DFT results

Task: estimate the DFT (PBEsol) result for Al4GeO8 [C2/m, No. 12].
Answer: calculated Eg^dir 3.939 eV

Q: What does DFT (PBEsol) give for NbSiC2 [R3m]?
A: The lowest ω_opt(Γ) (< 0 if imaginary) is 136.8 1/cm.

Q: What does DFT-LDA give for the (001) surface of Nb [Im-3m] (14.7 Å film)?
A: The specific surface energy is 2.74 J m-2.
When Nb (Im-3m) is measured, the mean surface energy is 2.1 J/m² (high temperature, near melting point).

Q: What does DFT (PBE) give for MgZn3O4 [P-43m] (remark: doubtful)?
A: The direction-averaged optical dielectric constant is 4.442.

Task: estimate the DFT-LDA result for CdZn6O7 [C2/m, No. 12] (remark: doubtful: it includes the strain energy of another functional's geometry).
Answer: ΔHf -1.47 eV atom⁻¹

Q: What does DFT (PBE) give for the (11-20) face of ScZnAlO4 [R3m, No. 160] (4.8 Å film)?
A: The CBM depth below vacuum is 2.39 eV.

Task: estimate the DFT (PBE) result for a (001) slab of SnSb (about 9 Å thick).
Answer: workfunction 4.15 eV

Q: What does hybrid DFT (HSE06) give for Suzuki phase Na6MnCl8?
A: The calculated Eg is 5.23 eV.

Q: What does HSE06@PBE give for the (11-20) surface of Ge3Si [R3m] (7.9 Å film, hydrogen-capped)?
A: The ionization potential is 4.81 eV.

Q: What does DFT (PBE) give for Al_Zr (4-fold site) in spinel Zr3N4 (4.17% Al)?
A: The calculated widest band gap in the vicinity of the Fermi level is 0.729 eV and the calculated occupied-unoccupied gap is 0.000 eV.
In the lab, undoped Zr3N4 (cubic Th3P4 type, I-43d) shows a band gap of 1.6 eV (direct; spectroscopy combined with theory, soft X-ray spectroscopy).

Q: What does DFT (PBE) give for F_i[0] in HfTiSi2O8 [Cmmm, No. 65] (24-atom cell)?
A: The total spin moment per cell is 1 Bohr magnetons and the maximum spin magnetic moment on a single atom is 0.322 Bohr magnetons.

Task: estimate the PBE+D3(BJ) result for the (11-20) surface of CsICl2 [R-3m] (6.0 Å film).
Answer: CBM depth below vacuum 3.75 eV

Task: estimate the EAM (force field) result for Ta [Im-3m, No. 229].
Answer: atomic volume 18.0 Å³ per atom
In the lab, it shows a volume of 18.01 Å³/atom (diffraction).

Q: What does DFT (PBEsol) give for Li2AgP [P63/mmc, No. 194]?
A: The ΔHf is -0.50 eV atom⁻¹.

Q: What does DFT (PBEsol) give for the (0001) face of C40 VSi2 (8.5 Å film)?
A: The magnetic moment per atom is 0.22 μ_B/atom.

Q: What does DFT (PBE) give for Sc_Hf (site 2 of 2) in Hf3Zr2C5 [C2/m, No. 12] (1 in 9)?
A: The a-axis lattice constant is 5.728 Å, the lattice constant b is 3.305 Å, the cell length c is 13.63 Å, the mean distance between the dopant and its 6 nearest neighbours is 2.355 Å and the ΔV_atom/V_atom is 0.052 %.

Task: estimate the PBEsol+D3 result for the (0 0 1) face of α-Sn (4.9 Å film, hydrogen-capped).
Answer: ionization potential 5.42 eV

Q: What does EAM (force field) give for the (1 0 0) face of AuCu [Pmmn, No. 59] (5.6 Å film)?
A: The specific surface energy is 1.63 J m-2.

Q: What does DFT (PBE) give for the (1 1 0) face of thortveitite-type Mg2As2O7 (15.5 Å film)?
A: The average nearest-neighbor distance is 1.773 Å, the vertical distance between the film's topmost and bottommost nuclei is 14.80 Å and the minimum nearest-neighbour distance is 1.697 Å.

Task: estimate the DFT-LDA result for VSe2 [P-3m1, No. 164] (remark: not the ground state).
Answer: calculated Eg 0.00 eV

Q: What does DFT (PBE) give for MgZnSn2O6 [R3, No. 146]?
A: The calculated widest band gap in the vicinity of the Fermi level is 1.819 eV and the calculated occupied-unoccupied gap is 1.819 eV.

Q: What does revPBE give for a two-dimensional crystal of WS2 (under -2% of biaxial strain in its plane)?
A: The CBM depth below vacuum is 3.57 eV.

Task: estimate the GFN1-xTB (tight binding) result for InGaAl5PAs6 [Cm, No. 8].
Answer: Voigt–Reuss–Hill shear modulus 26.48 GPa, VRH-averaged elastic modulus E 69.86 GPa, maximum phonon frequency at Γ (simulation cell) 423.0 1/cm, isotropic Poisson ratio (VRH) 0.319, HV (empirical estimate) 3.998 GPa and polycrystalline longitudinal sound velocity 4.854 km/s

Q: What does DFT (PBEsol) give for the (11-20) face of BaPtZnGa [R3m, No. 160] (6.6 Å film)?
A: The average DOS within approximately ±0.2 eV of the Fermi level is 0.510 states/eV per atom.

Q: What does DFT (r2SCAN) give for SrCaRu2O6 [I-42m]?
A: The magnetic moment per atom is 0.40 μ_B/atom.

Task: estimate the GFN1-xTB (tight binding) result for Mo4S2Se5Te [P3m1].
Answer: bulk elastic modulus 49 GPa

Task: estimate the DFT (PBE) result for the (1 0 1) face of CuAl2-type AgIn2 (4.4 Å film).
Answer: average nearest-neighbor distance 2.911 Å, vertical distance between the film's topmost and bottommost nuclei 3.261 Å and minimum nearest-neighbour distance 2.906 Å

Task: estimate the DFT-LDA result for a two-dimensional crystal of WMoO6 [Pmc21, No. 26] (2 layers) (remark: doubtful).
Answer: ionization potential 9.07 eV

Q: What does HSE06@PBE give for Hf2ZrSe6 [P-3m1, No. 164]?
A: The calculated widest band gap in the vicinity of the Fermi level is 0.925 eV and the calculated occupied-unoccupied gap is 0.925 eV.

Task: estimate the rVV10 result for In2SeS [R3m, No. 160].
Answer: lowest ω_opt(Γ) (< 0 if imaginary) 20.75 1/cm

Q: What does r²SCAN+rVV10 give for Zn2In2Se3S [P4/mmm, No. 123]?
A: The atomic volume is 20.9 Å³ per atom.

Task: estimate the r²SCAN+D3(BJ) result for a two-dimensional crystal of TiSn2S3Se3 [R3, No. 146] (3 layers) (remark: doubtful).
Answer: CBM depth below vacuum 6.18 eV